Simulation summary

Q: What does DFT (PBEsol) give for chlorine at the fluorine position in manganese(II) hexafluorotitanate [Fm-3m] (1 of 24 replaced)?
A: The calculated widest gap near the Fermi level is 1.045 eV and the calculated gap between filled and empty levels is 1.045 eV.

Q: What does r²SCAN+D3(BJ) give for RuLi<sub>3</sub>O<sub>4</sub> [P2/c]?
A: The calculated widest gap near the Fermi level is 1.390 eV and the calculated gap between filled and empty levels is 1.390 eV.

Task: estimate the r²SCAN+rVV10 result for lead at the antimony position (site 2 of 3) in ScSb<sub>3</sub>Se<sub>3</sub>Te<sub>3</sub> [Cm] (1 of 9 replaced).
Answer: calculated widest gap near the Fermi level 0.475 eV and calculated gap between filled and empty levels 0.000 eV

Q: What does v2-sregTM give for indium at the cadmium position (site 2 of 4) in ZnCdSSe [R3m] (1 of 12 replaced)?
A: The calculated widest gap near the Fermi level is 0.501 eV and the calculated gap between filled and empty levels is 0.000 eV.
Measurements on Cd0.5Zn0.5S0.5Se0.5 (wurtzite, P63mc) find a band gap of 2.45 eV (film, 300 K, optical transmission).

Task: estimate the M05-2X result for phosphorus at the oxygen position (3-fold site) in tilasite (MgCaAsO<sub>4</sub>F) (12.5% P doping) (remark: doubtful).
Answer: calculated widest gap near the Fermi level 4.021 eV

Q: What does r2SCAN meta-GGA give for In<sub>6</sub>P<sub>5</sub>As [C2]?
A: The calculated widest gap near the Fermi level is 0.861 eV and the calculated gap between filled and empty levels is 0.861 eV.

Q: What does HISS give for InIrZrMg [F-43m]?
A: The calculated widest gap near the Fermi level is 1.275 eV and the calculated gap between filled and empty levels is 1.275 eV.

Task: estimate the HSE06 hybrid DFT result for Sb substituting for Hg (site 2 of 2) in MgHgZnS3 [P3m1] (1 in 6).
Answer: calculated widest gap near the Fermi level 1.209 eV and calculated gap between filled and empty levels 0.000 eV

Q: What does vdW-DF2 give for sulfur at the oxygen position in cubic potassium tantalum oxide (1 of 24 replaced)?
A: The calculated widest gap near the Fermi level is 1.978 eV and the calculated gap between filled and empty levels is 1.978 eV.
When undoped KTaO3 (perovskite, Pm-3m) is measured, the band gap is 3.5 eV.

Q: What does HSE06 hybrid DFT give for In<sub>4</sub>CdAs<sub>4</sub>Se [R3m]?
A: The calculated widest gap near the Fermi level is 0.410 eV and the calculated gap between filled and empty levels is 0.410 eV.

Task: estimate the HSE06 hybrid DFT result for Cl substituting for O (site 1 of 2) in NaCoNi2O6 [C2/m] (1 in 30).
Answer: calculated widest gap near the Fermi level 2.219 eV, calculated gap between filled and empty levels 2.219 eV, net spin moment of the cell 1 μB and largest spin moment on one atom 0.844 μB

Q: What does vdW-DF3-opt1 give for selenium at the oxygen position in rhombohedral barium bismuth oxide (1 of 18 replaced)?
A: The calculated widest gap near the Fermi level is 0.227 eV and the calculated gap between filled and empty levels is 0.227 eV.